First-principles data

| Formula | Space group | Case | Method | Remark | Result | experiment |
|---|---|---|---|---|---|---|
| In3AsSb2 | #44 | +1.5% uniaxial strain along [100], other dimensions held | PBEsol | - | frequency of the lowest Γ-point optical mode (negative values denote imaginary frequencies) 33.70 cm⁻¹ | - |
| BaAl2HfO6 | #155 | - | HSE06@PBE | - | calculated band gap 5.0 eV | - |
| MoReS4 | - | isolated sheet | LDA | - | D(E) averaged from about 0.2 eV below to about 0.2 eV above EF 0.556 states/eV per atom | - |
| AgCuPdSn | #6 | - | LAK | doubtful: it includes the strain energy of another functional's geometry | formation energy per atom 0.0 eV atom⁻¹ | - |
| ordered VSe0.5Te0.5 | #187 | - | PBEsol | not the ground state | calculated band gap 0.0 eV | - |
| PtPd3Si4 | #146 | on the lattice of PtNi3Si4 | AM05 | - | D(E) averaged from about 0.2 eV below to about 0.2 eV above EF 0.350 states/eV per atom | - |
| ordered Ge0.5Si2.5N4 | #6 | +1.6% biaxial strain in the (001) plane, other dimensions held | PBEsol | doubtful | strain energy Es 9.121 meV per atom | - |
| CdInAlO4 | #160 | +2% uniaxial strain along [0001] | revPBE+D3(BJ) | - | electron effective mass m* 0.22 mₑ | - |
| AgCuO2 | #12 | -3% biaxial strain in the (001) plane, other dimensions held | PBE+rVV10L | - | D(E) averaged from about 0.2 eV below to about 0.2 eV above EF 0.324 states/eV per atom; avg. Fermi velocity vF 2.267 10⁵ m/s; strain energy Es 15.42 meV per atom; half-trace of the in-plane stress tensor (compression negative) -6.864 GPa | - |
| Pb2SbNbO6 | #38 | - | PBEsol | - | atomic volume 16 Å^3/atom | - |
| Au2O3 | #43 | - | PET-OMAD-S (machine-learned potential) | - | G_Hill 41.05 GPa; E_VRH 107.6 GPa | - |
| Pb2HfTiO6 | I4mm | at 5 GPa | PBEsol | - | atomic volume 13 Å^3/atom | - |
| AlScSi2O7 | #5 | - | SevenNet-0 (machine-learned potential) | - | G_Hill 75.03 GPa; E_VRH 195.1 GPa | - |
| B3 ZnO | - | -3% biaxial strain in the (110) plane | PET-OMat-S (machine-learned potential) | without LO-TO splitting | maximum zone-center phonon frequency (no LO-TO splitting) 392 cm⁻¹ | unstrained ZnO (P63mc): highest zone-centre phonon 551.7 cm⁻¹ (single crystal, 10 K, inelastic neutron scattering) |
| CsCl-type LiAg | - | +1% uniaxial strain along [110] | PBEsol | - | D(E) averaged from about 0.2 eV below to about 0.2 eV above EF 0.294 states/eV per atom; strain energy Es 0.267 meV per atom; σ (uniaxial, tension positive) 0.529 GPa | - |
| CSi3 | P3m1 | - | r2SCAN | - | atomic volume 15 Å^3/atom | - |
| SnHf5N8 | #166 | - | PBE | - | mh* (harmonic average over directions) 0.638 mₑ | - |
| InGa2PAs2 | #44 | -3% biaxial strain in the (001) plane, other dimensions held | HSE06@PBE | - | calculated minimum vertical band gap 1.446 eV | - |
| BaFe2P2 | #139 | -1% biaxial strain in the (100) plane | PBEsol | - | atomic volume 17 Å^3/atom | unstrained BaFe2P2 (I4/mmm): volume 18.35 Å³/atom (diffraction) |
| ZrTi2N3 | #164 | - | PBEsol | - | unit-cell edge length a 3.063 Å; unit cell dimension c 7.491 Å; volumetric mass density 6.248 g/cm3; average nearest-neighbor distance 2.146 Å; min. N–1NN distance 2.126 Å; maximum distance from N to its first-shell neighbors 2.241 Å | - |
| LiNbO3 | Amm2 | - | GW (G₀W₀@LDA) | - | calculated band gap 4.2 eV | LiNbO3 (trigonal, R3c): band gap 4.2 eV (single crystal) |
| LiMnAs | P4/nmm | - | r2SCAN | - | total magnetic moment per atom 0.8 μ_B/atom | - |
| B3As2Sb | Imm2 | Cm order | PBE0@PBE | - | calculated band gap 2.0 eV | - |
| β-Si3N4 | #176 | - | r²SCAN+D3(BJ) | - | electron effective mass m* 0.50 mₑ | Si3N4 (amorphous): electron mass 0.5 m_e (film, approximate value) |
| InSe | - | sheet, -0.5% biaxial strain in its plane | AM05 | - | frequency of the lowest Γ-point optical mode (negative values denote imaginary frequencies) 36.24 cm⁻¹ | - |
| Li5TaO5 | #12 | - | rVV10 | - | calculated minimum vertical band gap 3.783 eV | - |
| Ba2BiNbO6 | Amm2 | at 7.5 GPa | PBEsol | - | atomic volume 15 Å^3/atom | - |
| OsO3 | #221 | - | r2SCAN | - | polycrystalline Poisson's ratio ν (Hill average) 0.288; longitudinal wave speed cL in a polycrystal 7.480 km s⁻¹; polycrystalline shear wave velocity 4.084 km s⁻¹; θD from elastic constants 577.2 K | - |
| ordered GeSe0.5Te0.5 | #123 | at 1 GPa | AM05 | - | atomic volume 23 Å^3/atom | - |
| ordered Sn0.5Si0.5O2 | #65 | +2% biaxial strain in the (001) plane | PBEsol | - | unit-cell edge length a 6.400 Å; b lattice parameter 6.564 Å; unit cell dimension c 2.920 Å; volumetric mass density 5.707 g/cm3; average nearest-neighbor distance 1.857 Å; min. Si–1NN distance 1.800 Å | - |
| MnFe2Si | #225 | - | PBEsol | - | unit-cell edge length a 5.520 Å; volumetric mass density 7.688 g/cm3; average nearest-neighbor distance 2.390 Å; min. Mn–1NN distance 2.390 Å; maximum distance from Mn to its first-shell neighbors 2.390 Å | a = 5.664 Å (L2_1 full Heusler, 300 K, powder XRD) |
| ordered BaZr0.5Ti0.5O3 | #99 | -2% biaxial strain in the (110) plane | PET-OMAD-S (machine-learned potential) | - | frequency of the lowest Γ-point optical mode (negative values denote imaginary frequencies) 82.28 cm⁻¹ | - |